SnO (#31); r2SCAN+D3(BJ); volume 19.2 Å³ per atom [experiment: SnO (P4/nmm): volume 18.13 Å³/atom (296 K, diffraction)]
HfTi4C5 (R-3m); GFN1-xTB (tight binding); volume 10.2 Å³ per atom
CoZnKH₆ (#149), at 15 GPa; GGA-PBEsol; volume 7.5 Å³ per atom
Cd6BeS3Te4 (R3m); GGA-PBEsol; volume 28.2 Å³ per atom
HfSn2Te6 (C2/m); rev-vdW-DF2; volume 31.2 Å³ per atom
Mg5Y (P6/mmm); GGA-PBEsol; volume 24.6 Å³ per atom
SnGa₂BaO₆ (#123); MS-PBEl; volume 11.9 Å³ per atom
TaKF₆ (#166); HSE; volume 17.9 Å³ per atom
Ga₂RuTi₆ (#189); GGA-PBEsol; volume 15.9 Å³ per atom
C₃₈H₂₂ (#14), at 0.5 GPa; rVV10; volume 9.9 Å³ per atom [experiment: C38H22 (P21/c) at ambient pressure: volume 10.64 Å³/atom (173 K, diffraction)]
Ni₂Mg₂Si₃ (#12), at 4 GPa; MACE-MPA-0 (machine-learned potential); volume 13.7 Å³ per atom
Fe₃NiO₆ (#65); r²SCAN; volume 10.3 Å³ per atom